Within LAK on r²SCAN geometries, a Zn atom (bonded to 4 O at 1.93 to 2.04 Å) in a-InGaZnO (In:Ga:Zn = 2:1:2) (melt-quench model no. 2, without defects) (remark: such values missed their lab check; a learned potential made the glass) is found to have a ⁶⁷Zn quadrupolar coupling constant C_Q of 15.3 MHz.
Within DFT (r2SCAN), an O atom (bonded to 1 In, 1 Ga and 2 Zn; to 1 Ga and 2 Zn without the defect; 3.72 Å from the defect) at interstitial H (charge +1; as a hydroxyl; nearest metals Zn at 2.3 Å, Zn at 2.6 Å, Zn at 2.6 Å, In at 2.7 Å and In at 2.8 Å) in a-InGaZnO (In:Ga:Zn = 1:1:2) (remark: such values missed their lab check; a learned potential made the glass) is found to have a nuclear quadrupole coupling constant C_Q of ¹⁷O of -2.72 MHz and a quadrupole asymmetry parameter η of 0.66.
A Zn atom (bonded to 3 O and 1 H; to 3 O without the defect; 1.87 Å from the defect) at interstitial H (charge -1; as H on metal; nearest metals In at 1.9 Å, Zn at 1.9 Å, In at 2.3 Å, Ga at 3.1 Å and In at 3.3 Å) in low-density amorphous InGaZnO<sub>4</sub> (4.75 g/cm³) was studied in DFT (r2SCAN) (remark: not checked against measurements; a learned potential made the glass; usually not the lowest form at this charge; includes a lasting rearrangement of the glass; without the cell's charged background, about 0.2 eV higher per unit of positive charge; with the core hole its sign may differ), where its Zn 1s BE shift (initial state only) vs. mean Zn BE of the defect-free film equals 0.22 eV and its initial-state zinc 1s core-electron binding energy minus that of the same atom without the defect equals -0.60 eV.
Within r²SCAN on r²SCAN+rVV10 geometries, the adsorbed product of the step MoO2Cl* → MoO2* + Cl* (earlier: MoO2Cl2 dissociates at its bond to Cl) on pristine Ru(0001) (adsorption density 0.99 nm⁻²) (remark: the product may have lower forms) is found to have a work function of the adsorbate-covered surface of 5.60 eV.
Within RPBE, off-center N on Si's site in PdSi [Pnma] (remark: not checked against measurements) is found to have a ΔE<sub>f</sub> relative to the most stable N site (Pd-rich limit set by E<sub>f</sub> = 0 for a native defect) of 0.29 eV, a ΔE<sub>f</sub> relative to the most stable N site (Si-rich limit set by E<sub>f</sub> = 0 for a native defect) of 2.98 eV and a ΔE<sub>f</sub> relative to the most stable N site (midpoint chemical potentials) of 1.63 eV.
Si-O bond breaking by H<sub>2</sub>F<sub>3</sub>⁻(aq) in SiO<sub>2</sub> modeled as a Si(OH)<sub>2</sub>F-OSi(OH)<sub>3</sub> cluster (3 extra explicit H2O, [etchant] = 1 M, associative pathway) was studied in B3LYP-D4/C-PCM (remark: this method missed its lab check), where its Gibbs energy change at 25 °C on going from the structure at the foot of the ωB97M-V barrier to the one at its top equals 27.8 kJ mol⁻¹.
A surface Al atom (bonded to 3 O, and to S of the adsorbate; 0.6 Å above the adsorbate-free surface's top heavy atom) beside reacted H2S (split into SH (on Al) and H (on O)) on bare α-Al2O3(0001) (coverage 0.73 per nm²) was studied in r²SCAN+rVV10 (remark: other products may be lower), where its distance from Al to its nearest bonded O neighbour equals 1.72 angstrom, its largest bond length d(Al–O) equals 1.89 angstrom and its substrate–adsorbate bond distance d(Al–S) equals 2.21 angstrom.
Within rev-vdW-DF2, Cl_ads on free-standing monolayer puckered GeS (remark: one charge is never the lowest in HSE06 (negative U); such values missed their lab check) is found to have a (1+/0) defect level above the top of the valence band of 0.45 eV, a (1+/0) defect level below the bottom of the conduction band of 1.21 eV and a (+1/0) charge transition level relative to the vacuum level of -4.71 eV.
Pca2₁ Hf<sub>0.5</sub>Zr<sub>0.5</sub>O<sub>2</sub> with 6.25% Y on cation sites, compensated by vacancies on 1.56% of O sites (ε = +1% (biaxial), (001) film, Hf<sub>15</sub>Zr<sub>15</sub>Y<sub>2</sub>O<sub>63</sub> SQS supercell, uniform P reversal, oxygen moving across the cation planes via a Pbcm structure) was studied in HSE06 on r²SCAN+rVV10 geometries, where its theoretical band gap (at the transition state) equals 4.82 eV.
Within B2GP-PLYP-D3(BJ)//ωB97X-D3(BJ), the gas-phase dissociation GeMe2F → GeMe2 + F (remark: not checked against measurements; a structure keeps a stray imaginary mode) is found to have a dissociation energy at 0 K of 4.38 eV.
a supported W_2 cluster on a single layer of MoSe<sub>2</sub> (unreacted with the surface) was studied in rev-vdW-DF2 (remark: the same calculation in r2SCAN+rVV10 missed its lab check; rests on an intact structure that is metastable against reacting with the surface), where its energy of the heaped or upright form less the flat-lying form equals 0.16 eV.
Within DFT (r2SCAN), silicon at the fluorine position (Si<sub>F</sub>) in rutile magnesium fluoride [No. 136] is found to have a Bader charge on Si for defect charge state q = +3 of 1.81 e, a Bader charge on Si for defect charge state q = +2 of 1.01 e, a Bader charge on Si for defect charge state q = +1 of 0.24 e, a Bader charge on Si for defect charge state q = 0 of -0.61 e, a Bader charge on Si for defect charge state q = -1 of -1.34 e and a Bader charge on Si for defect charge state q = -2 of -2.07 e.
gaseous ZnCl2(NMe3)⁻ (doublet, anion of: dichloro(trimethylamine)zinc) was studied in ωB97X-D3(BJ), where its ZPE correction equals 3.401 eV.
Tricarbonyl(trimethylenemethane)ruthenium adsorbed on a full inhibitor layer of butylphosphonic acid (bound by BuPO3H2 + H* → PC4H10O3* + H2; 5.1 per nm²), less one molecule per cell, on dimerized Si(100)-(2×1) surface saturated with one H atom per dimer atom (simulation cell cross-section 1.18 nm²) was studied in r²SCAN+rVV10 (remark: not checked against measurements), where its ΔE<sub>ads</sub> for the molecularly adsorbed state (negative = stable) equals -0.62 eV.
Within r²SCAN+rVV10//rev-vdW-DF2, AlF* + * → Al* + F* on Mo(111), with * a surface site (remark: the same calculation in rev-vdW-DF2 missed its lab check) is found to have a forward activation barrier from the adsorbed reactant of 0.46 eV and a transition-state energy referenced to the vapour-phase reactant of -3.27 eV.
aqueous [Ni(C6H4O2)(OH)(H2O)3]⁻ (octahedral, triplet, ligand bound by 2 phenolic O; ligand, in any protonation state: catecholate) was studied in ωB97M-V/SMD//B3LYP-D4 with no outer waters, where its ε<sub>HOMO</sub> equals -6.853 eV, its LUMO eigenvalue (state may have diffuse character) equals 0.720 eV, its solvation free energy (continuum model) equals -329.3 kJ mol⁻¹ and its dipole moment in the center-of-mass frame equals 6.74 D.
a free-standing (101) film of 3 cation layers cut from tetragonal (P42/nmc) HfO2 (indexed on a 3.6 × 3.6 × 5.2 Å cell, with 4 H2O taken up on each face per 45 Å² cell) was studied in r²SCAN on r²SCAN+rVV10 geometries (remark: the same calculation in r2SCAN+rVV10 missed its lab check; it may have no barrier to the lower form; only metastable), where its surface energy σ (mean of both faces, relative to the crystal and free H2O at 0 K) equals -0.33 J/m^2 and its average adsorption energy E<sub>ads</sub> per H<sub>2</sub>O molecule, referenced to the clean slab (negative if favourable) equals -1.139 eV.
An interstitial aluminum atom (Al<sub>i</sub>) in 3C-silicon carbide [No. 216] (N<sub>defect</sub> = 1e20 cm^-3, charge state +3, free-carrier scattering omitted) was studied in r²SCAN + T-matrix and Boltzmann transport (remark: this method missed its lab check on dopants that give free carriers; the defect's scattering is probably a little low; may not be converged in the phonon mesh), where its κ<sub>ph</sub> at 300 K for a 20 nm phonon-boundary scattering length equals 27.2 W/mK, its κ<sub>ph</sub> at 300 K for a 100 nm phonon-boundary scattering length equals 61.2 W/mK and its κ<sub>ph</sub> at 300 K for a 1000 nm phonon-boundary scattering length equals 129 W/mK.
Within B2GP-PLYP-D3(BJ)//ωB97X-D3(BJ), the gas-phase dissociative electron attachment e⁻ + MoCl(CO)2 → MoCl(CO)⁻ + CO (remark: not checked against measurements; a ground state's spin is unsure) is found to have a 0 K thermochemical limit for the reaction of 0.13 eV.
An In atom (with a share of the trapped electrons; neighbours O at 2.16, 2.23, 2.32 and 2.35 Å; nearest metal Ga at 2.79 Å; 4.42 Å from the defect) at interstitial H (charge -1; as a hydroxyl; nearest metals Zn at 2.5 Å, Zn at 2.5 Å, Zn at 2.5 Å, Ga at 3.2 Å and Ga at 3.2 Å) in amorphous In-Ga-Zn oxide (In:Ga:Zn = 1:2:1) was studied in HSE06 ΔSCF on r²SCAN geometries (remark: not checked against measurements; a learned potential made the glass; metals trap two of the electrons, and in HSE06 such forms are almost never as stable as charge +1; includes a lasting rearrangement of the glass; without the cell's charged background, about 0.2 eV higher per unit of positive charge), where its indium 3d core-level binding energy minus its mean value in the film without defects equals -0.42 eV.
A Cl atom (bonded to Cl; accepting an H bond from N) of intact adsorbed Cl2 on amorphous Si<sub>3</sub>N<sub>4</sub> slab terminated by NH<sub>2</sub> (4.3 nm⁻²) and NH (4.3 nm⁻²) (adsorption density 0.86 nm⁻²) was studied in r²SCAN ΔSCF on r²SCAN+rVV10 geometries (remark: not checked against measurements; one small patch, and a learned potential made the glass; the surface is metastable, as it has a lower form), where its initial-state part of the Cl 2p3/2 XPS chemical shift relative to chlorine bonded to one neighboring chlorine in Cl<sub>2</sub> vapor equals -3.31 eV.
As measured, Co6LiGe6 (P6/mmm) has a = 5.048, c = 7.729 Å (diffraction). Within DFT (r2SCAN), Co<sub>6</sub>LiGe<sub>6</sub> [No. 191] is found to have a lattice constant a of 5.005 angstrom and a length of lattice vector c of 7.553 angstrom.
Within r²SCAN-D4/SMD//B3LYP-D4 with no outer waters, the aqueous conversion of [Bi(HO2)2(H2O2)(OH)] (distorted seesaw, singlet, ligand bound by 2 O and 1 OH, protonated at O ×3 and coordinated O) to [Bi(HO2)3(H2O)2] (square pyramidal, singlet, ligand bound by 3 O, protonated at O ×3) (balanced by liquid water; ligand, in any protonation state: peroxide) (remark: not checked against measurements) is found to have a standard Gibbs free energy change at 25 °C of 4.6 kJ mol⁻¹.
The reaction O-[C5H13O2Si]* + Hf(NEtMe)4 → O-Hf(NEtMe)3* + [C5H13O2Si]NEtMe (Hf(NEtMe)4 = tetrakis(ethylmethylamido)hafnium) at a full inhibitor layer of trimethoxy(propyl)silane (bound by Si(nPr)(OMe)3 + H* → SiC5H13O2* + CH4O; 2.8 per nm²), less one molecule per cell, on amorphous SiO<sub>2</sub> surface bearing 4.1 OH groups per nm² (lateral cell area 1.45 nm², under 10 Pa of gas) was studied in transition-state theory on optB88-vdW//r²SCAN+rVV10 (remark: not checked against measurements; crowded by its periodic images; one patch of a glass that a learned potential made; the slab has a lower form; with estimated vibrations), where its log10 of the net rate per site in s⁻¹ at 150 °C, for this reaction in the absence of competing ones equals -20.9, its log10 of the net rate per site in s⁻¹ at 250 °C, for this reaction in the absence of competing ones equals -16.9 and its log10 of the net rate per site in s⁻¹ at 350 °C, for this reaction in the absence of competing ones equals -15.4.